Simulation summary

According to PET-OMAD-S (machine-learned potential), ordered Ge₀.₉Si₀.₁ [No. 160] has an elastic constant C44 of 36.69 GPa.
According to PET-OMat-S (machine-learned potential), ZrTi₆PtSi₈ [No. 6] (+0.75% uniaxial strain along [001]) has a volume of 15.4 Å³ per atom.
As measured, FeF2 (amorphous) has a saturation moment per atom of 1.3 μB (film, approximate; saturated at high field, below 21 K, magnetization). At the DFT (PBE) level, rutile-type iron difluoride (+1% uniaxial strain along [001], other dimensions held) shows a net magnetic moment of 0.00 μB per atom.
At the DFT (PBE) level, CoCuIn3 [P3m1] (-1% biaxial strain in the (11-20) plane) shows a strain normal to the (11-20) plane of 0.899 %.
According to PET-OMat-S (machine-learned potential), WPtPd2Si4 [Pm] has a formation energy of -0.41 eV per atom.
At the DFT (PBEsol) level, ordered LiTa₀.₅Nb₀.₅O₃ [No. 5] (-1% uniaxial strain along [010]) shows a volume of 11.8 Å³ per atom.
In the lab, Al (Fm-3m) shows a volume of 16.60 Å³/atom (diffraction). At the SevenNet-l3i5 (machine-learned potential) level, hcp aluminium [No. 194] (started as hcp) shows a volume of 16.5 Å³ per atom.
At the SevenNet-l3i5 (machine-learned potential) level, Sr2AlTaO6 [P4/mmm] (+1.5% biaxial strain in the (001) plane) shows a volume of 12.6 Å³ per atom.
At the HSE06@PBE level, a sheet of GeBi2Se2Te2 (remark: doubtful) shows an electron affinity of 3.99 eV.
According to DFT-LDA, TiSnSe₄ [No. 10] (remark: doubtful: it includes the strain energy of another functional's geometry) has a formation energy of -0.67 eV per atom.
At the DFT (PBEsol) level, ordered Sn₀.₅Ge₀.₅N [No. 46] (+0.5% biaxial strain in the (001) plane) shows a mean electron effective mass of 0.26 electron masses.
At the rev-vdW-DF2 level, MnNiP₂S₆ [No. 5] (+1.2% biaxial strain in the (001) plane) shows a calculated band gap of 0.27 eV.